Compound; Space group; Case; Theory; Remark; Highest-frequency Γ mode without LO–TO splitting [cm-1]; observed
BaTaNbO6; Cm, monoclinic; -; r2SCAN; without LO-TO splitting; 850; -
FeAl3; P42/mnm; -; MACE-MPA-0 (machine-learned potential); without LO-TO splitting; 371; -
Mg4N2ClI; R-3m; -; PBEsol; without LO-TO splitting; 531; -
tantalum(IV) selenide (TaSe2); R-3m, rhombohedral; +1.12% shear, axes [1-100] and [11-20]; rev-vdW-DF2; without LO-TO splitting; 261; -
Cu2ZnSiS4; Pmn21; +0.75% biaxial strain in the (001) plane; r2SCAN; without LO-TO splitting; 509; -
ZnSiSb2; I-42d, tetragonal; +1% (100) biaxial strain, out-of-plane dimension fixed; r2SCAN; without LO-TO splitting; 333; -
HgZn2CdSSe3; Cm, monoclinic; biaxial ε∥ = +0.75%, (001) plane; PET-OMat-S (machine-learned potential); without LO-TO splitting; 251; -
CaLiYIn; F-43m, cubic; -; HSE12s+SOC; without LO-TO splitting; 266; -
indium orthotantalate (InTaO4); C2/m, monoclinic; -; PBEsol; without LO-TO splitting; 944; InTaO4 (P2/c): highest zone-centre phonon = 829 cm⁻¹ (powder, Raman scattering)
LaIrSn3; I4mm, tetragonal; -; r2SCAN; without LO-TO splitting; 216; -
CuInSiS4; I-4, tetragonal; +1% (001) biaxial strain, out-of-plane dimension fixed; r2SCAN; without LO-TO splitting; 516; -
Ru2SiP; P4/mmm, tetragonal; -; rev-vdW-DF2; without LO-TO splitting; 451; -
B2PAs; Pmc2_1, orthorhombic; biaxial ε∥ = +2.4%, (001) plane; PBEsol; without LO-TO splitting; 747; -
L21 MnFe2Ga; Fm-3m; -; HSE06; "not the ground state; doubtful; without LO-TO splitting"; 184; -
LiCa4Ga3N6; Im-3m; -; r2SCAN; without LO-TO splitting; 961; -
Ga7P3As2Sb2; R3m, rhombohedral; -; PBEsol; without LO-TO splitting; 361; -
SrZn2In; F-43m, cubic; constrained to the SrMg2In lattice; PBEsol; without LO-TO splitting; 126; -
Ta3Mo5; P4mm, tetragonal; -; EAM (force field); without LO-TO splitting; 225; -
PtCu2Al; I-4m2, tetragonal; constrained to the PtNi2Al lattice; EAM (force field); without LO-TO splitting; 312; -
fluorite-type AuIn2; -; under uniaxial strain of +1.5% in the [110] direction; PBEsol+D3; without LO-TO splitting; 132; -
MgTiPd2; Fm-3m, cubic; -; SevenNet-0 (machine-learned potential); without LO-TO splitting; 240; -
Ca2HfZrSbP3; Pm; at 2 GPa; PBEsol; without LO-TO splitting; 331; -
BaInAlGe2; P3m1, trigonal; -; PBEsol; without LO-TO splitting; 253; -
BaRhCoP2; I-4m2, tetragonal; -; PET-OMat-S (machine-learned potential); without LO-TO splitting; 367; -
Ti2Rh2Co3Ni; Fmmm; +2.4% uniaxial strain along [001]; r2SCAN; without LO-TO splitting; 285; -
carborundum (SiC); P3m1, trigonal; biaxial ε∥ = +1.5%, (11-20) plane; BEEF-vdW; without LO-TO splitting; 882; unstrained SiC (3-layer polytype, F-43m): highest zone-centre phonon = 795 cm⁻¹ (Raman)
Bi2OS2; Ibam; +4.5% shear strain between [100] and [001]; PBEsol; without LO-TO splitting; 440; -
magnesium boronitride (Mg3BN3); P4/mmm, tetragonal; +2.4% shear, axes [110] and [001]; r2SCAN; without LO-TO splitting; 1777; -
La4Ag3Zn; P4/mmm, tetragonal; under 4 GPa pressure; PBEsol; without LO-TO splitting; 134; -
ordered PbGe0.5Sn0.5; P-4m2, tetragonal; -; PET-OMAD-S (machine-learned potential); without LO-TO splitting; 174; -
hexagonal iron monogermanide; P6/mmm, hexagonal; biaxial ε∥ = +1.5%, (10-10) plane; MACE-MPA-0 (machine-learned potential); without LO-TO splitting; 309; unstrained FeGe (cubic B20, P213): highest zone-centre phonon = 290 cm⁻¹ (single crystal, far-infrared reflectivity)
ScPtPdZn; I-4m2, tetragonal; -; PET-OMat-S (machine-learned potential); without LO-TO splitting; 245; -